Simulation summary

According to HSE06, Nb₆Re₇ (R-3m) has an average volume per atom of 16.6 A^3/atom.
At the PET-OMAD-S (machine-learned potential) level, La₃Zr₃Pd₈ (R3) shows an average volume per atom of 20.1 A^3/atom.
At the PET-OMat-S (machine-learned potential) level, FeNi₅As (P4/mmm) (under 5 GPa) shows an average volume per atom of 11.8 A^3/atom.
According to PBEsol, NpAs₂ (P4/nmm) has an average volume per atom of 20.1 A^3/atom. When NpAs2 (P4/nmm) is measured, the volume is 20.95 Å³/atom (diffraction).
At the CHGNet 0.3.0 (machine-learned potential) level, Fe₂PtNi₅ (Cmmm) ((001)-plane biaxial strain: +1%) shows an average volume per atom of 11.7 A^3/atom.
According to SevenNet-l3i5 (machine-learned potential), NaInO₂ (R-3m) (-0.8% strain applied along the [1-100] axis) has an average volume per atom of 12.9 A^3/atom.
At the LDA level, Ni2In-type SrF₂ (under 12 GPa) shows an average volume per atom of 11.7 A^3/atom. When SrF2 (Fm-3m) at ambient pressure is measured, the volume is 15.54 Å³/atom (diffraction).
At the Stillinger-Weber (force field) level, CdHg2ZnS4 (Fmm2) shows an average volume per atom of 23.7 A^3/atom.